Simulation summary

hcp Re [P63/mmc] by rev-vdW-DF2 -> average volume per atom 14.8 Å³/atom; vs experimental value: volume = 14.71 Å³/atom (diffraction)
Li3Au [Fm-3m], -3% uniaxial strain along [001] by DFT (LDA) -> average volume per atom 14.4 Å³/atom; vs experimental value: unstrained Li3Au (Fm-3m): volume = 15.64 Å³/atom (diffraction)
ordered Zr0.5Ti1.5N [Amm2] by DFT (r2SCAN) -> average volume per atom 13.2 Å³/atom
ScY2GaN4 [R-3m] by DFT (PBEsol) -> directional harmonic mean hole mass ⟨1/m_h*⟩⁻¹ 0.561 m₀, VRH shear modulus G 86.81 GPa, Hill-averaged Young's modulus 225.6 GPa, C11 334.2 GPa, C12 132.8 GPa
Na3As-type Na3P, +2% (0001) biaxial strain, out-of-plane dimension fixed by DFT (r2SCAN) (remark: without LO-TO splitting) -> highest phonon wavenumber at q = 0 (without LO–TO splitting) 229 cm^-1
zinc-blende InP [F-43m], +1.5% uniaxial strain along [001] by rev-vdW-DF2 (remark: doubtful: the gap is so narrow that the bands may be inverted) -> directional harmonic mean hole mass ⟨1/m_h*⟩⁻¹ 0.061 m₀; vs experimental value: unstrained InP (F-43m): hole mass = 0.4 m_e (298 K)
Na4HF3 [Pm-3m] by PET-OMAD-S (machine-learned potential) -> transverse wave speed c_T in a polycrystalline solid 3.496 km/s, θ_D^el 491.4 K
rock-salt PbTe by TPSS -> theoretical energy band gap 0.87 eV; vs experimental value: band gap = 0.19 eV (rock salt, 4 K, earlier experiment)
NaCl-type YS, +0.8% equibiaxial strain in (001) by DFT (PBEsol) -> N(E) within ~0.2 eV of E_F 0.444 states/eV per atom, mean Fermi speed 8.872 10⁵ m/s, orientationally averaged unscreened plasma frequency 6.881 eV, unscreened plasma energy in the basal plane 6.846 eV, Drude plasma frequency for light polarized along c 6.949 eV, ρ_0λ averaged over transport directions 9.806 10⁻¹⁶ Ω m²
VTi2CN2 [I4/mmm] by vdW-DF-C09 -> N(E) within ~0.2 eV of E_F 0.395 states/eV per atom
rutile SnO2 [P42/mnm], +3% equibiaxial strain in (001) by PBE+D3(BJ) -> average volume per atom 12.8 Å³/atom; vs experimental value: unstrained SnO2 (P42/mnm): volume = 11.92 Å³/atom (diffraction)
Co-Au-Al compound CoAuAl2 [Fm-3m] by DFT (PBEsol) -> formation energy -0.35 eV per atom